DFT results

SrCuSeF (space group P4/nmm) by r²SCAN => calculated Eg (direct) 1.75 eV [expt.: SrCuSeF (P4/nmm): optical gap 2.8 eV (at an unstated temperature, by optical transmission, on a film)]
NaMnCl4 (space group C2/c) by HSE => calculated Eg (direct) 2.71 eV
La2IrO6 (space group P2_1/c) by HSE => calculated Eg (direct) 2.02 eV, calculated band gap including spin-orbit coupling 1.88 eV
AlS (space group R3m) by HSE06+D3 => calculated Eg (direct) 3.27 eV, mass density 2.35 g/cm^3, decomposition energy (negative if stable) 77 meV per atom
Ag2HgSe2 (space group C2/m) by HSE => calculated Eg (direct) 1.83 eV, calculated band gap including spin-orbit coupling 1.19 eV
ordered Ge0.5Si0.5O2 (space group P3_121) by r2SCANh => calculated Eg (direct) 6.41 eV, mass density 3.50 g/cm^3, decomposition energy (negative if stable) 39 meV per atom
YAlN2 (space group Pna2_1) by HSE => calculated Eg (direct) 3.61 eV, mass density 4.38 g/cm^3, decomposition energy (negative if stable) 181 meV per atom
GeSi2O6 (space group Ibam) by r²SCAN => calculated Eg (direct) 5.53 eV
Ba4Zr3O10 (space group I4/mmm) by HSE => calculated Eg (direct) 4.90 eV, calculated band gap including spin-orbit coupling 4.71 eV, mass density 6.16 g/cm^3, decomposition energy (negative if stable) 0 meV per atom
Cd2SiS4 (space group I-4) by r²SCAN => calculated Eg (direct) 2.80 eV
Ga2V3O8 (space group Cmce) by HSE => calculated Eg (direct) 1.04 eV, calculated band gap including spin-orbit coupling 0.95 eV
ordered InAs0.5P0.5 (space group P-4m2) by HSE => calculated Eg (direct) 0.82 eV
NaBS2 (space group R-3c) by HSE => calculated Eg (direct) 3.48 eV
Cu2GaBSe4 (space group I-4) by HSE => calculated Eg (direct) 2.12 eV, calculated band gap including spin-orbit coupling 2.06 eV, mass density 5.57 g/cm^3, decomposition energy (negative if stable) 9 meV per atom
Ag4TeS5 (space group Cm) by HSE => calculated Eg (direct) 1.33 eV
Cu3InO6 (space group R-3m) by r²SCAN => calculated Eg (direct) 0.83 eV
tetradymite (Bi14Te13S8) by HSE => calculated Eg (direct) 0.83 eV, calculated band gap including spin-orbit coupling 0.06 eV
δ′-SrSiO3 by HSE => calculated Eg (direct) 6.53 eV
Zn2SiTe4 (space group I-42m) by HSE => calculated Eg (direct) 2.45 eV, calculated band gap including spin-orbit coupling 1.89 eV, mass density 5.14 g/cm^3, decomposition energy (negative if stable) 21 meV per atom
NdHfSbO6 (space group P312) by r²SCAN (remark: 4f levels left out) => calculated Eg (direct) 4.28 eV
CaPb3Se4 (space group Cmmm) by HSE => calculated Eg (direct) 1.00 eV
pyrochlore-type La2Zr2O7 by HSE => calculated Eg (direct) 5.59 eV, calculated band gap including spin-orbit coupling 5.56 eV
Mg2Cd2Te3Se (space group C2) by HSE => calculated Eg (direct) 2.31 eV, calculated band gap including spin-orbit coupling 2.07 eV
Sc2TeS2 (space group Immm) by HSE => calculated Eg (direct) 2.13 eV, calculated band gap including spin-orbit coupling 1.52 eV
K4ZrS4 (space group P42/nmc) by HSE => calculated Eg (direct) 4.32 eV
ordered Cd0.8Zn0.2Te (space group I-4) by r2SCAN+rVV10 => calculated Eg (direct) 1.26 eV [expt.: Cd0.8Zn0.2Te (alloy, F-43m): band gap 1.57 eV (300 K, optical transmission cut-on)]
RaSr7Cu16Si8Se32 (space group I222) by r2SCANh => calculated Eg (direct) 1.98 eV, mass density 5.00 g/cm^3, decomposition energy (negative if stable) 28 meV per atom
La2ZnO4 (space group Pnma) by HSE => calculated Eg (direct) 4.43 eV, calculated band gap including spin-orbit coupling 4.39 eV
MgScAlO4 (space group C2/m) by HSE => calculated Eg (direct) 6.09 eV
Cu2ZnGeSe4 (space group I-4) by HSE06+D3 => calculated Eg (direct) 1.30 eV, calculated band gap including spin-orbit coupling 1.23 eV, mass density 5.71 g/cm^3, decomposition energy (negative if stable) -13 meV per atom [expt.: band gap 1.38 eV (powder, diffuse reflectance); Cu2ZnGeSe4 (tetragonal): density 5.52 g/cm³ (calculated from X-ray cell)]
Ca3VN3 (space group Cmcm) by r²SCAN => calculated Eg (direct) 1.26 eV
cubic Ca2Ge by HSE => calculated Eg (direct) 1.08 eV, calculated band gap including spin-orbit coupling 0.99 eV